Calculated properties

Compound	Space group	Case	measured	Method	Remark	Result
In3Al3P2Sb4	P3m1, #156	neutral indium vacancy (next to 4 Sb), supercell of 36 atoms	-	LDA	-	computed gap between the highest occupied and lowest unoccupied levels 0.000 eV
AuCuSnBi	P3m1, #156	-	-	r2SCAN	doubtful	Fermi-surface average of v_F 8.260 10⁵ m/s
B2 cesium bromide	-	-	band gap 7.3 eV (CsCl type, mostly low-temperature values)	HSE06@PBE	-	computed bandgap 5.74 eV
lanthanum zirconate pyrochlore	-	substitutional nitrogen impurity at the oxygen site (next to 4 La), 1 of 28 replaced	-	PBE	-	substitution energy 5.98 eV
MgZnSnGeO6	R3	-	-	PBE	doubtful: it includes the strain energy of another functional's geometry	formation energy -1.79 eV per atom
w-boron nitride	-	(10-10) face, film 19.9 angstroms in thickness	BN (hexagonal (layered), P63/mmc): smallest direct gap 6.42 eV (film, 300 K, photocurrent excitation spectroscopy)	PBEsol	-	computed minimum vertical band gap 4.593 eV
monoclinic CuF2	P21/c	(010) surface, 11.6 Å film	-	r2SCAN+D3(BJ)	doubtful: it includes the strain energy of another functional's geometry	surface energy γ 0.76 J/m2
Bi2Te3 (bismuth telluride)	R-3m, #166	-	hole mass 0.2 m_e (300 K)	LDA	doubtful: the gap is so narrow that the bands may be inverted	hole eff. mass (directional harmonic avg.) 0.059 m₀
CoNiCu	P3m1, #156	(11-20) face, film 5.0 angstroms in thickness	-	EAM (force field)	-	surface energy γ 2.00 J/m2
NaFeF3 (sodium iron trifluoride)	Cmcm, #63	(110) face, film 9.0 angstroms in thickness	-	PBE	-	E_vac − E_CBM 3.78 eV
ScInGaN3	P21/m, #11	-	-	PBE	-	computed minimum vertical band gap 1.493 eV
K4AgAuAs2	C2/m, #12	-	-	PBEsol	-	m_e* 0.31 m₀